Calculated properties

PBEsol predicts that ZrIr2Ni [P4/mmm, no. 123] has an elastic constant C13 of 202.7 GPa, an elastic constant C33 of 368.8 GPa, an elastic constant C44 of 159.8 GPa, a free-carrier plasma energy averaged over all directions of 5.390 eV, an intraband plasma frequency ω_p (E ∥ ab) of 5.747 eV and an intraband plasma energy for polarisation parallel to the c axis of 4.595 eV.
AM05 gives AlB2-type TiB2 [P6/mmm] a volume per atom of 8.4 Å^3/atom. Measurements on it find a volume of 8.55 Å³/atom (diffraction).
PET-OMat-S (machine-learned potential) predicts that HfMo2Si2C5 [R3m, no. 160] has a volume per atom of 12.6 Å^3/atom.
GAM predicts that Sc2AlN3 [I4/mmm, no. 139] (at 1.5 GPa) has a lowest optical-branch frequency at the BZ center (negative for an imaginary mode) of -54.34 cm^-1.
PBEsol predicts that Ba3Be3As2PH3 [R3] has a longitudinal sound velocity v_l (polycrystalline) of 4.953 km/s, a polycrystalline transverse sound velocity of 3.047 km/s and a θ_D from the mean sound velocity of 386.4 K.
r2SCAN gives LaRh2Cu4 [I4/mmm, no. 139] an enthalpy of formation of -0.19 eV per atom.
PBEsol gives ordered CuSn0.5Si0.5S2 [I-42m, no. 121] (remark: without LO-TO splitting) an ω_max(Γ) of 494 cm^-1.
HISS gives MgGa2GeN4 [Pmm2, no. 25] an average electron effective mass of 0.26 m0.